- NiGe in P213, #198: PBEsol+DMFT calculated bandgap energy 0.00 eV
- LaAg2Al2 in I4/mmm, #139, at 3 GPa: DFT (PBEsol) minimum optical phonon frequency ω_min at the Γ point (imaginary modes negative) 63.60 1/cm
- Mn2FeSn in F-43m, #216: hybrid DFT (HSE06) D(E) averaged from about 0.2 eV below to about 0.2 eV above E_F 0.468 states/eV per atom, spin polarization near the Fermi level -65.52 %, largest local spin magnetic moment μ_spin 4.289 Bohr magnetons
- BaZnAlSi2 in I-4m2, #119: hybrid DFT (HSE06) calculated bandgap energy 0.00 eV
- ordered Cs0.2Rb0.8I0.8Cl0.2 in Immm, #71: DFT (r2SCAN) V/N 49.0 Å3/atom
- RbICl in P-1, #2: N12 (remark: doubtful: it includes the strain energy of another functional's geometry) formation enthalpy -1.27 eV atom⁻¹
- NiCu in Amm2, #38: SevenNet-l3i5 (machine-learned potential) formation enthalpy 0.01 eV atom⁻¹
- Nb3CrC4 in Pm-3m, #221: rSCAN V/N 11.0 Å3/atom
- Ta5V in P4/mmm: DFT (PBEsol) V/N 16.9 Å3/atom
- KSnHI2 in P21/m, #11, on the lattice of KSnFI2: rVV10 nearest-neighbor distance averaged over all atoms 2.611 Å, mean distance between the H site and its first-shell neighbors 1.883 Å
- RbNa2Sc3Te6 in Cm, #8: HSE12 calculated E_g (direct) 2.409 eV, hole effective mass (harmonic mean over directions) 0.324 m₀, arithmetic mean of the Voigt and Reuss shear moduli 16.72 GPa, E_Hill 43.01 GPa, ν (Hill average) 0.286, polycrystalline longitudinal sound velocity 3.494 km s⁻¹
- B2 YAg: DFT (r2SCAN) V/N 23.8 Å3/atom; vs observed: volume = 23.70 Å³/atom (diffraction)
- β-MoB, +1.6% biaxial strain in the (001) plane: DFT (r2SCAN) unit-cell edge length a 3.196 Å, b-axis length 8.633 Å, c-axis length 3.050 Å, calculated density 8.428 g/cm³, nearest-neighbor distance averaged over all atoms 2.081 Å, shortest B nearest-neighbour distance 1.836 Å; vs observed: MoB (Cmcm): a = 3.142, b = 8.496, c = 3.072 Å (on the paper's own axes); unstrained MoB (β, Cmcm): density = 8.4 g/cm³
- VAl in Cmmm: HISS D(E) averaged from about 0.2 eV below to about 0.2 eV above E_F 0.318 states/eV per atom, average Fermi velocity 5.336 10⁵ m/s
- Cu2CdSiSe4 in I-42m, #121: hybrid DFT (HSE06) minimum optical phonon frequency ω_min at the Γ point (imaginary modes negative) 49.25 1/cm
- YAgSSe in R-3m, #166: hybrid DFT (HSE06) calculated E_g (direct) 2.503 eV, hole effective mass (harmonic mean over directions) 0.956 m₀
- Ge5Sn in Imm2: N12 D(E) averaged from about 0.2 eV below to about 0.2 eV above E_F 0.030 states/eV per atom
- CaIrGa3 in I4mm, #107: DFT (PBEsol) calculated bandgap energy 0.00 eV
- CsK2Sb in Fm-3m, #225: DFT (r2SCAN) (remark: without LO-TO splitting) highest-frequency Γ mode without LO–TO splitting 109 1/cm
- In4B2N4AsP in Cm, #8: HSEsol calculated E_g (direct) 0.348 eV
- Sc2TlO4F in C2/m, #12: DFT (PBEsol) electron effective mass 0.34 m₀
- Sn2AlNbO6 in Pmm2, #25: DFT (r2SCAN) calculated bandgap energy 1.29 eV
- ordered Zr2Si0.5Sn0.5 in I422, #97: PET-OMat-S (machine-learned potential) formation enthalpy -0.57 eV atom⁻¹
- InSb-I, at 2 GPa: DFT (r2SCAN) calculated E_g (direct) 0.275 eV; vs observed: InSb (sphalerite, F-43m) at ambient pressure: band gap = 0.17 eV (300 K, direct)
- ordered Ta0.25Nb0.75NiGa in P-43m, #215: rSCAN (remark: doubtful: it includes the strain energy of another functional's geometry) formation enthalpy -0.42 eV atom⁻¹
- Al5AsSb4 in Imm2: DD-r2SCANH calculated E_g (direct) 1.648 eV
- KCdP in P63/mmc, #194: PET-OMat-S (machine-learned potential) (remark: without LO-TO splitting) highest-frequency Γ mode without LO–TO splitting 258 1/cm
- InGaP2 in Cmmm, at 3 GPa: DFT (PBEsol) V/N 23.0 Å3/atom
- TiPtGe in P63mc: DFT (PBEsol) V/N 15.8 Å3/atom
- HfSn2 in Cmcm, #63, -0.75% biaxial strain in the (001) plane: DFT (r2SCAN) V/N 22.5 Å3/atom
- Cd3PBrI2 in Pm, #6, +1.5% uniaxial strain along [010]: DFT (PBEsol) total energy per atom referenced to zero strain 0.812 meV per atom, σ_uniaxial (tensile > 0) 0.506 GPa
- In4AlAs5 in I-4: DFT (r2SCAN) calculated density 5.253 g/cm³, nearest-neighbor distance averaged over all atoms 2.550 Å, unit-cell edge length a 9.509 Å, c-axis length 6.019 Å, ⟨d⟩ from the As site to its 4 NNs 2.607 Å